DFT results

Formula, Space group, Case, Theory, Remark, Result, lab value
PbGeO3, Pm-3m, +2% uniaxial strain along [001], PBEsol+D3, -, energy relative to the unstrained structure 2.981 meV atom⁻¹; uniaxial normal stress (compression negative) 4.344 GPa, -
iron digermanide (FeGe₂), No. 69, +2% biaxial strain in the (110) plane, PW91, -, magnetic moment per atom 0.00 μ_B/atom, -
Lu₂TaNbO₈, No. 3, -2.4% biaxial strain in the (010) plane, PBE, doubtful, hole eff. mass (directional harmonic avg.) 2.018 m_0; energy relative to the unstrained structure 14.71 meV atom⁻¹, -
MgCd₂S₃, No. 186, -, PBEsol, -, cell volume per atom 23.9 Å³/atom, -
Sr₂FeI₆, No. 225, -, LDA, -, cell volume per atom 31.4 Å³/atom, -
tungsten(IV) sulfide (WS₂), No. 194, +3.6% biaxial strain in the (0001) plane, LDA, -, energy relative to the unstrained structure 39.46 meV atom⁻¹; mean in-plane stress (negative in compression) 10.05 GPa, -
Bi₂RuCoO₆, No. 123, -, PBEsol, -, crystal density 9.625 g/cm^3; mean nearest-neighbour (NN) spacing 2.075 Å; unit cell dimension a 5.592 Å; lattice parameter c 3.719 Å; average distance from the Co site to its 6 nearest neighbors 1.934 Å, -
RuCo₂Ni₂Si₁₀, No. 166, +2% biaxial strain in the (0001) plane, SevenNet-0 (machine-learned potential), -, cell volume per atom 13.7 Å³/atom, -
β-quartz silicon(IV) oxide, -, -, HSEsol, -, calculated electronic band gap 7.18 eV, "SiO2 (quartz, P3121): band gap 9.0 eV (approximate)"
Sr₂FeOsO₆, No. 123, -, PBE, -, ΔE_f -1.88 eV/atom, -
Zr₄V₄W₃Re, No. 12, +2% uniaxial strain along [100], PBE, -, unit cell dimension a 9.367 Å; b-axis lattice constant 5.268 Å; lattice parameter c 9.093 Å; crystal density 10.29 g/cm^3; mean nearest-neighbour (NN) spacing 2.772 Å; shortest Re–neighbor distance in the first coordination shell 2.612 Å, -
hexagonal trilithium phosphide, No. 194, -, PBE, -, unit cell dimension a 4.246 Å; lattice parameter c 7.584 Å; crystal density 1.453 g/cm^3; mean nearest-neighbour (NN) spacing 2.485 Å; shortest Li–neighbor distance in the first coordination shell 2.451 Å; longest Li–X distance (X = first-shell neighbor) 2.762 Å, "a = 4.273 Å (Na3As type), density 1.43 g/cm³ (hexagonal)"
W2Se3Te, -, sheet, PBE, doubtful, EA 3.76 eV, -
Sr₂RuSnO₆, No. 12, +3% uniaxial strain along [001], PBE, -, DOS near E_F (about ±0.2 eV) 0.502 states/eV per atom; DOS spin polarization near E_F -99.75 %; largest single-site spin moment (m_max) 1.397 Bohr magnetons; energy relative to the unstrained structure 6.995 meV atom⁻¹; uniaxial normal stress (compression negative) 5.897 GPa, -
Hf₄Co₇Ge₆, No. 229, -, r2SCAN, -, DOS near E_F (about ±0.4 eV) 0.424 states/eV per atom, -
MgGaAlO₄, No. 74, +1.5% biaxial strain in the (001) plane, PBEsol, -, hole eff. mass (directional harmonic avg.) 1.553 m_0; energy relative to the unstrained structure 2.790 meV atom⁻¹; mean in-plane stress (negative in compression) 3.182 GPa, -
VSnSe₄, No. 10, -, PBE+D3(BJ), -, cell volume per atom 22.4 Å³/atom, -
KLi6BiO6, R-3m, +1% uniaxial strain along [1-100], PBE, without LO-TO splitting, highest-frequency Γ mode without LO–TO splitting 548 cm^-1, -
Mn₃SnC, No. 221, -1% biaxial strain in the (001) plane, LDA, -, magnetic moment per atom 0.62 μ_B/atom, "unstrained Mn3SnC (cubic antiperovskite, Pm-3m): saturation moment per atom 0.234 μB (powder, 5 K, SQUID magnetization)"
erbium dialuminide (ErAl₂), No. 227, -, PBEsol, -, unit cell dimension a 7.792 Å; crystal density 6.212 g/cm^3; mean nearest-neighbour (NN) spacing 2.913 Å, "a = 7.795 Å (Cu2Mg type), density 6.203 g/cm³ (X-ray density)"
ZnAl₆SnN₈, No. 6, "-4.5% uniaxial strain along [010], other dimensions held", PBE, -, mean nearest-neighbour (NN) spacing 1.884 Å; shortest Al–neighbor distance in the first coordination shell 1.841 Å; longest Al–X distance (X = first-shell neighbor) 1.931 Å, -
marcasite-type RuAs2, Pnnm, "+1.5% uniaxial strain along [010], other dimensions held", GW (G0W0 from PBE), -, calculated electronic band gap 0.79 eV, "unstrained RuAs2 (Pnnm): optical gap 0.8 eV (powder, 295 K, approximate, diffuse reflectance)"
MnGeN2, P3m1, +2% biaxial strain in the (0001) plane, LDA, not the ground state, DOS near E_F (about ±0.2 eV) 0.573 states/eV per atom; ⟨v_F⟩ 2.301 10⁵ m/s; DOS spin polarization near E_F -35.13 %; largest single-site spin moment (m_max) 2.204 Bohr magnetons, "unstrained MnGeN2 (Pna21): ordered moment 3.5 μB (for Mn, 298 K)"
iron platinum (FePt), No. 166, -, vdW-DF-C09, -, cell volume per atom 13.7 Å³/atom, FePt (P4/mmm): volume 13.70 Å³/atom (diffraction)
Cr4S3OBr4, -, sheet, r2SCAN, doubtful, EA 5.29 eV, -
Cs₄CdNi₃F₁₂, No. 166, +3.6% biaxial strain in the (0001) plane, PBEsol, -, magnetic moment per atom 0.30 μ_B/atom, -
ZrPtS₄, -, "2D sheet, -1% uniaxial strain in its plane, at right angles to a shortest lattice vector", PBEsol, -, in-plane strain perpendicular to the loading direction 0.128 %, -
CuBiBr2I2, P2/m, -, PBE+D3(BJ), -, cell volume per atom 31.9 Å³/atom, -
Na2CaSnO4, C2/m, +1.6% biaxial strain in the (010) plane, HSE06@PBE, -, calculated electronic band gap 3.63 eV, -
iridium(IV) oxide (IrO₂), No. 205, -, rSCAN, -, DOS near E_F (about ±0.4 eV) 0.621 states/eV per atom, -
SrCaTi₂O₆, No. 99, +3.6% biaxial strain in the (001) plane, r2SCAN, -, effective mass of electrons 0.65 m_0, -
ZrWN₂, No. 174, -1% biaxial strain in the (0001) plane, SCAN, -, DOS near E_F (about ±0.4 eV) 0.154 states/eV per atom, -